compound & space group & case & method & remark & calculated band gap [eV] & measured \\
\hline
CdIn4As4Se & R3m & - & hybrid DFT (HSE06) & - & 0.37 & - \\
half-Heusler LuPtSb & - & - & HISS & - & 0.81 & - \\
(100)-oriented orthorhombic perovskite YInO$_3$ surface & - & d$_{slab}$ = 8.7 Å & hybrid DFT (HSE06) & - & 3.28 & bulk YInO3 (P63cm): band gap 3.8 eV (powder, diffuse reflectance edge) \\
ZrS2Br2 & P-1 & sheet, 4 layers & HSE06+D3(BJ) & doubtful: the cell may not be fully relaxed & 2.30 & - \\
YSiTe3 & P-31m & sheet, 2 layers & HSE06+D3 & - & 1.59 & - \\
(110)-oriented B2 RhGa surface & - & d$_{slab}$ = 4.2 Å & WC & - & 0.00 & - \\
(11$\bar{2}$0)-oriented Ir1 Ni2 Sb6 surface & P$\bar{3}$1m & d$_{slab}$ = 13.3 Å & hybrid DFT (HSE06) & - & 0.00 & - \\
(001)-oriented Au3 Cu2 surface & Immm & d$_{slab}$ = 22.5 Å & hybrid DFT (HSE06) & - & 0.00 & - \\